First-principles data

Compound  Symmetry  Case  experiment  Functional  Atomic volume [Å^3/atom]
Al4Co3Ir  No. 123  -  -  PET-OMat-S (machine-learned potential)  12.2
V3Ti2C4  No. 12  -  -  GFN1-xTB (tight binding)  9.7
Y2OSeF2  No. 166  -  -  SevenNet-l3i5 (machine-learned potential)  16.0
Zn3MgS2Se2  No. 160  [0001] axis strained uniaxially by -0.5%  -  BEEF-vdW  22.9
AlCu4Sc  No. 216  -  -  r2SCAN  13.6
calcium fluoride  No. 225  -  volume = 13.59 Å³/atom (diffraction)  LDA  12.7
CoPt7Ge2  Cm  -  -  PBEsol  15.5
orthorhombic SiS2  Ibam  -  volume = 24.65 Å³/atom (diffraction)  MACE-MPA-0+D3(BJ) (machine-learned potential)  24.2
Al2ScYN4  No. 12  biaxially strained by +2.4% in the (010) plane  -  MACE-MPA-0+D3(BJ) (machine-learned potential)  10.9
TiHf3C4  No. 221  -  -  LDA  11.5
Zn3MgCdSTe4  No. 8  -  -  MACE-MPA-0 (machine-learned potential)  29.8
Zn4SeS2Te  No. 82  -  -  PET-MAD-S 1.6 (machine-learned potential)  22.4